DFT results

With GGA-PBE, we obtain for GaInAsSb in R3m an energy of formation of -0.14 eV/atom. With PET-OMat-S (machine-learned potential), we obtain for TaW in Cmmm a lowest optical phonon at the zone centre (negative if imaginary) of 130.3 cm⁻¹. With GGA-PBE, we obtain for Cd2HgTe3 in P3m1 an elastic constant C44 of 9.70 GPa, a Poisson's ratio (Hill average) of 0.347, a longitudinal speed of sound in a polycrystal of 2.850 km/s, a transverse speed of sound in a polycrystal of 1.380 km/s and an elastic Debye temperature of 139.7 K. With HSE03, we obtain for LiCo₂O₄ in Imma, #74 a largest spin moment on one atom of 2.973 μB. With r²SCAN, we obtain for WTiV₂O₈ in Pm, #6 a density of states within about 0.4 eV of the Fermi level of 0.296 states/eV per atom, a spin polarisation near the Fermi level of 79.96 % and a largest spin moment on one atom of 1.639 μB. Calculations on 51R-SiC in R3m (+4.5% biaxial strain in the (0001) plane) with PET-OMat-S (machine-learned potential) yield a volume of 11.4 Å³/atom. When unstrained SiC (51-layer polytype, R3m) is measured, the volume is 10.34 Å³/atom (diffraction). Calculations on ordered Sn₀.₅Si₀.₅O₂ in Cmmm, #65 ((001)-plane biaxial strain: +2.4%) with GGA-PBE yield an energy relative to the unstrained cell of 12.46 meV/atom and a mean in-plane stress, positive in tension of 8.079 GPa. With PET-MAD-S 1.6 (machine-learned potential), we obtain for HfSSe in R3m (+1% uniaxial strain along [1-100]) a volume of 24.6 Å³/atom.